Calculated properties

HSE06+SOC predicts that rocksalt NpS has a computed band gap of 0.00 eV.
DFT-HSE06 predicts that MnCr$_2$TiSe$_6$ (R3, No. 146) has a largest spin moment on one atom of 4.392 μB.
DFT-r2SCAN predicts that InScGe$_2$O$_7$ (C2, No. 5) (C2 order with 100% unlike pairs) has a lattice constant a of 6.664 Å, a lattice constant b of 8.774 Å, a lattice constant c of 4.935 Å, a density of 4.920 g/cm³ and a mean distance to the nearest neighbour of 1.814 Å.
rVV10 predicts that C$_3$H$_{12}$AlN (R3m, No. 160) has a volume of 9.2 Å³/atom.
DFT-PBEsol gives Sc3CuO (Cmcm) (at 6 GPa) a volume of 14.8 Å³/atom.
DFT-r2SCAN gives Ni$_2$Au$_2$Sn$_3$ (Amm2, No. 38) a volume of 19.1 Å³/atom.
MACE-MPA-0 (machine-learned potential) predicts that RuO$_2$ (C2/m, No. 12) has a volume of 11.6 Å³/atom. As measured, RuO2 (P42/mnm) has a volume of 10.46 Å³/atom (diffraction).
HSE06+D3(BJ) gives Li$_2$TeCl$_6$ (P$\bar{3}$1m, No. 162) (P-31m order with 67% unlike pairs) a computed band gap of 3.43 eV.
DFT-r2SCAN predicts that ScAs (P6$_3$/mmc, No. 194) (on the lattice of ScSb) has a mean distance to the nearest neighbour of 2.966 Å and a mean distance from the As site to its 6 nearest neighbours of 2.966 Å.
DFT-r2SCAN gives Sr$_3$TiAl$_2$O$_9$ (P$\bar{3}$m1, No. 164) a volume of 11.3 Å³/atom.
PET-OMat-S (machine-learned potential) gives ordered Ti$_{0.75}$Hf$_{0.25}$C (Cmmm, No. 65) a volume of 10.8 Å³/atom.
SevenNet-l3i5 (machine-learned potential) predicts that SrHOI (C2/m, No. 12) has a formation energy of -1.90 eV/atom.
r²SCAN+D3(BJ) predicts that ε-O (C2/m, No. 12) (at 6 GPa) has a volume of 9.5 Å³/atom.
PET-OMat-S (machine-learned potential) gives Sr$_2$CuMn$_3$P$_4$ (P$\bar{4}$m2, No. 115) a lowest optical phonon at the zone centre (negative if imaginary) of -82.03 cm⁻¹.
rev-vdW-DF2 predicts that F (Fmmm, No. 69) (at 6 GPa) has a computed smallest direct gap of 1.370 eV.
DFT-PBEsol predicts that Mn2HfTeO8 (Cmmm) has a lowest optical phonon at the zone centre (negative if imaginary) of 55.93 cm⁻¹.